As measured, InN (wurtzite, P63mc) has a bulk modulus of 139 GPa (from measured elastic constants).
Q: What does PET-OMAD-S (machine-learned potential) give for cubic indium nitride?
A: The bulk modulus is 130 GPa.

Q: What does PET-OMAD-S (machine-learned potential) give for In4NP3 [No. 215]?
A: The bulk modulus is 77 GPa.

Q: What does PET-MAD-S 1.6+D3(BJ) (machine-learned potential) give for ordered SnSTe0.75Se0.25 [No. 156]?
A: The bulk modulus is 31 GPa.

Task: estimate the MACE-MPA-0 (machine-learned potential) result for ordered Na0.5Li0.5Sr3IrO6 [No. 155].
Answer: bulk modulus 94 GPa

Q: What does DFT (PBE) give for LaNbO8Si2 [No. 119]?
A: The bulk modulus is 168 GPa.

Task: estimate the EAM (force field) result for Cu3Ni2 [No. 12].
Answer: bulk modulus 150 GPa

Task: estimate the PET-OMat-S+D3(BJ) (machine-learned potential) result for Al2NP [No. 160].
Answer: bulk modulus 116 GPa

Measurements on ScAlO3 (Pnma) find a bulk modulus of 218 GPa (isothermal equation of state from diffraction to 5.2 GPa).
Q: What does MACE-MPA-0 (machine-learned potential) give for scandium aluminate [No. 155]?
A: The bulk modulus is 190 GPa.

Q: What does PET-MAD-S 1.6 (machine-learned potential) give for ordered PbS0.8Se0.2 [No. 166]?
A: The bulk modulus is 55 GPa.

Q: What does PET-OMAD-S (machine-learned potential) give for ordered Ba0.5Sr0.5Cd [No. 225]?
A: The bulk modulus is 26 GPa.

Task: estimate the Stillinger-Weber (force field) result for HgZnSSe [R3m].
Answer: bulk modulus 71 GPa

Task: estimate the DFT-LDA result for O6Pb2SnTi [No. 225].
Answer: bulk modulus 192 GPa

Task: estimate the DFT-LDA result for ordered LiMg0.75Cd0.25 [No. 166].
Answer: bulk modulus 32 GPa

Task: estimate the SevenNet-0+D3(BJ) (machine-learned potential) result for ordered CdGe0.5Si0.5O3 [No. 146].
Answer: bulk modulus 165 GPa

Q: What does DFT (PBEsol) give for ordered Al2Zr0.5Ti0.5O5 [No. 38]?
A: The bulk modulus is 181 GPa.

Q: What does SevenNet-0+D3(BJ) (machine-learned potential) give for ordered Mg0.25Cd0.5Hg0.25Te [No. 8]?
A: The bulk modulus is 39 GPa.

Task: estimate the GFN1-xTB (tight binding) result for SnSi7C4Ge4 [P3m1].
Answer: bulk modulus 109 GPa

Q: What does DFT (PBEsol) give for Sn2GeSiO8 [Imm2]?
A: The bulk modulus is 208 GPa.

Task: estimate the SevenNet-0 (machine-learned potential) result for ScGa3O6 [R3].
Answer: bulk modulus 190 GPa

Q: What does DFT (PBEsol) give for Ga4As3P [P-43m]?
A: The bulk modulus is 73 GPa.

Task: estimate the PET-OMat-S (machine-learned potential) result for Bi4TeSe [P-3m1].
Answer: bulk modulus 40 GPa

Q: What does MACE-MPA-0+D3(BJ) (machine-learned potential) give for InGaTe2 [P-6m2]?
A: The bulk modulus is 22 GPa.

Task: estimate the SevenNet-l3i5 (machine-learned potential) result for titanium orthosilicate [No. 31].
Answer: bulk modulus 223 GPa

In the lab, CoFeNi (alloy, Fm-3m) shows a bulk modulus of 177 GPa (from single-crystal sound velocities).
Task: estimate the PET-OMat-S (machine-learned potential) result for CoFeNi [No. 156].
Answer: bulk modulus 168 GPa